How well do first-principles methods describe VO2 (P-1)?

Band gap. Calculations give 0.00 eV with LDA, 0.00 eV with PBEsol, 1.78 eV with HSE06, 0.00 eV with r²SCAN, 0.14 eV with r2SCAN+U and 0.89 eV with PBEsol+DMFT. Measurements give 0.6 eV (infrared micro-reflectance and micro-ellipsometry).